compound, space group, functional, volume [Å³ per atom], measured
MnSb3(PO4)6, P1, r²SCAN+U, 13, -
Ti4RhCu, P4/mmm, r²SCAN, 15, -
Mg3NiO4, Cmmm, r²SCAN+U, 9, -
Sc5As4Se, I4/m, r²SCAN, 20, -
Ru3Rh5, Pmm2, r²SCAN, 14, -
Ca3AgGa3, C2/m, r²SCAN, 24, -
AgBi3O6, Cmc21, r²SCAN, 15, -
TlPbBiCl6, P-31c, r²SCAN+rVV10, 33, -
KMnSbSe3, P21/m, r²SCAN+rVV10, 30, -
multilayer Ti3C2 MXene, -, r²SCAN, 12, -
Gd3AgSiS7, P63, r²SCAN, 21, -
LaMg2Cu2Sn2, R-3m, r²SCAN, 22, -
Hf3FeAl3Ge2, P-62m, r²SCAN, 17, -
YAgSeS, R-3m, r²SCAN, 23, -
CsRbSiSe3, C2/m, r²SCAN+rVV10, 35, -
La4ThP5, I4/m, r²SCAN+rVV10, 27, -
TiTaNi14, P4/mmm, r²SCAN, 11, -
C6H4ClN3O4, P21, r²SCAN+rVV10, 11, "volume 11.03 Å³/atom (100 K, diffraction)"
LaTaAsO, P4/nmm, r²SCAN, 19, -
PbB2Br8, C2/c, r²SCAN+rVV10, 29, -
CsSr2YBr8, P2/m, r²SCAN+rVV10, 38, -
HfRhGe, P-62m, r²SCAN, 16, -
In5Ga2Sn2, C2/m, r²SCAN, 26, -
ordered Rb0.5K0.5FeCl4, C2/m, r²SCAN+U+rVV10, 31, -
La2YCu2, P4/mbm, r²SCAN, 26, -
RhSbSe3, Pnma, r²SCAN, 23, -
V6Ru5Pt, Cmmm, r²SCAN, 14, -
Ga2SbTe4, P4/nnc, r²SCAN+rVV10, 32, -
RbHS2O7, P21/c, r²SCAN, 15, -
Pt2RhSe6, C2/m, r²SCAN+rVV10, 20, -
BaPu2Se4, Cmcm, r²SCAN+rVV10, 30, -
La3Pt4P2, C2/m, r²SCAN, 22, -